Simulation summary

YCu3O4 (space group No. 223), fluorine on the oxygen site (FO), site fraction 1/16 by r²SCAN → electronic density of states near the Fermi level (within about 0.4 eV) 0.387 states/eV per atom
Ti3Ga (space group No. 221) by SG4 → electronic density of states near the Fermi level (within about 0.2 eV) 0.944 states/eV per atom
RhCu5, film, in (010) orientation,, roughly 7 Å in thickness, outermost Cu sites occupied by Pt by HSE12s → calculated bandgap 0.00 eV
wolframite-type MgWO4, scandium on the tungsten site (ScW), site fraction 1/4 by GW (G0W0 from HSE06) → calculated largest eigenvalue gap in the neighborhood of the Fermi level 2.320 eV, calculated highest occupied to lowest unoccupied eigenvalue gap 2.102 eV; vs experimental value: undoped MgWO4 (P2/c): band gap 4.95 eV (77 K, excitation threshold of thermally stimulated luminescence)
Au5Cu (space group P-62m), (10-10) surface, 12.7 Å film by r²SCAN+SOC → surface formation energy 1.12 J/m²
Ag5Cu (space group No. 38), (010)-oriented surface, 7.0 Å thick by HSE06 (remark: doubtful: it includes the strain energy of another functional's geometry) → surface formation energy 0.93 J/m²
Fe3Co5 (space group No. 166), ruthenium on the cobalt site (RuCo) (next to 8 Co), site fraction 1/20 by r²SCAN → substitution energy E_sub 0.35 eV
geikielite (MgTiO3), bismuth on the titanium site (BiTi), site fraction 1/8 by TASK → net magnetic moment of the simulation cell (spin only) 1 μB, largest local magnetic moment (spin contribution) 0.171 μB
La10Ge3As3 (space group P31m), neutral H interstitial, 48-atom cell, from the pure elements by LDA (remark: doubtful: it includes the strain energy of another functional's geometry) → defect formation enthalpy ΔHf -1.12 eV
Ba6PdAg5 (space group No. 65) by HSE06 → electronic density of states near the Fermi level (within about 0.4 eV) 0.711 states/eV per atom
CaAg2ZnF8 (space group C2/m), neutral Ag vacancy, 24-atom cell, from the pure elements by r²SCAN+D3(BJ) (remark: doubtful: it includes the strain energy of another functional's geometry) → defect formation enthalpy ΔHf 2.79 eV
Sr2AlGeBi (space group No. 11) by LDA (remark: doubtful: it includes the strain energy of another functional's geometry) → formation enthalpy -0.59 eV per atom
MnNiS4 (space group No. 12) by rVV10 → magnetic moment 0.43 μB/atom
Y6SiTe3Se2 (space group C2/m) by HSE06 → cell volume per atom 26.6 Å^3/atom
LaIr2Ga2 (space group No. 129), neutral iridium vacancy (VIr) (4-fold site), simulation box of 30 atoms by r²SCAN → electronic density of states near the Fermi level (within about 0.4 eV) 0.546 states/eV per atom
PbS (space group No. 194), (11-20)-oriented surface, 8.1 Å thick by vdW-DF-cx → IP 4.60 eV; vs experimental value: PbS (Fm-3m): ionisation energy 5 eV (photoemission threshold)
CaScPt2Ga2 (space group No. 164) by PET-OMAD-S (machine-learned potential) → elastic stiffness c44 25.35 GPa, Poisson's ratio from the Hill-averaged bulk and shear moduli 0.332, polycrystalline P-wave velocity 3.667 km/s, vt (polycrystal) 1.838 km/s, θD from elastic constants 230.6 K
LuTlPo2 (space group R-3m), (11-20) surface, 8.8 Å film by PBEsol → surface formation energy 0.43 J/m²
TiMnCoGe (space group No. 216), (110)-oriented surface, 6.1 Å thick by optPBE-vdW → work function φ 4.56 eV
CaYNi2As2 (space group No. 164), lanthanum on the calcium site (LaCa), site fraction 1/4 by PBEsol+DMFT → largest persistent d-electron local moment in the paramagnet 0.061 μB, max. instantaneous d moment 0.956 μB
Zr4NS (space group No. 109), (110)-oriented surface, 8.4 Å thick by PBEsol → electronic density of states near the Fermi level (within about 0.2 eV) 0.981 states/eV per atom
Ba2ZnAl2 (space group C2/m), Au substituting for Zn, 1 in 7 by BEEF-vdW → electronic density of states near the Fermi level (within about 0.4 eV) 0.779 states/eV per atom
Ti3Mo2Zn (space group No. 123) by r²SCAN+SOC (remark: doubtful: the average over energy may be far from the value at the Fermi level itself, and can even change the other way) → electronic density of states near the Fermi level (within about 0.2 eV) 1.128 states/eV per atom
Cs2SnCl3Br (space group No. 107), indium on the tin site (InSn), site fraction 1/5 by HSE06 → net magnetic moment of the simulation cell (spin only) 1 μB, largest local magnetic moment (spin contribution) 0.362 μB